Crystal & Space group & Case & Theory & Remark & Result & experiment \\
\hline
BaFe2F8 & C2, no. 5 & - & SOGGA & - & largest spin moment on one atom 4.065 μB & - \\
CdRhF6 & R-3, no. 148 & - & Hartree-Fock & - & largest spin moment on one atom 0.983 μB & - \\
CdMn2Br6 & C2/m, no. 12 & 2D sheet, 2L & rev-vdW-DF2 & - & largest spin moment on one atom 4.405 μB & - \\
CdVO3 & Pnma & - & hybrid DFT (HSE06) & - & largest spin moment on one atom 0.784 μB & - \\
orthorhombic perovskite SmRhO3 & - & - & PBEsol+U+SOC & - & largest spin moment on one atom 4.875 μB; largest orbital moment on one atom, in size 2.673 μB & - \\
LiCrBr4 & - & 2D sheet & r²SCAN+rVV10 & - & largest spin moment on one atom 2.958 μB & - \\
LaBiFe2O6 & R32, no. 155 & - & hybrid DFT (HSE06) & - & largest spin moment on one atom 4.248 μB & - \\
MnSe & P63mc & (10-10) surface, 3.6 Å film & hybrid DFT (HSE06) & not the ground state & largest spin moment on one atom 4.560 μB & - \\
Sr3NiIrO6 & R-3c, no. 167 & - & r²SCAN+rVV10 & - & largest spin moment on one atom 1.657 μB & ordered moment 1.5 μB (rhombohedral chain structure (K4CdCl6-type), for Ni, 2 K, neutron powder diffraction) \\
RbCuMnS2 & I-4m2, no. 119 & - & HSEsol & - & largest spin moment on one atom 4.397 μB & - \\
Li2ReBr6 & P-31m, no. 162 & 2D sheet, 1L & rVV10 & not the ground state & largest spin moment on one atom 2.133 μB & - \\
Cs2H2SSe & P1, no. 1 & neutral H-site vacancy (next to 1 S), supercell of 36 atoms & DFT (r2SCAN) & doubtful: differences from other cells or methods may come from unequal k-meshes, smearings or other settings & largest spin moment on one atom 0.844 μB & - \\
CuSnO3 (copper metastannate) & Pmma, no. 51 & - & HSE06+D3(BJ) & - & largest spin moment on one atom 0.777 μB & - \\
NiB2SiO6 & R-3 & - & DFT (PBEsol) & - & largest spin moment on one atom 1.624 μB & - \\
SrCo2Zn3 & P6/mmm & neutral Sr vacancy, 36-atom cell & DFT (r2SCAN) & - & largest spin moment on one atom 1.625 μB & - \\
Sr2IrNiO6 & I4/m, no. 87 & (100) surface plane, 5.5 Å thick layer & DFT (r2SCAN) & - & largest spin moment on one atom 1.126 μB & - \\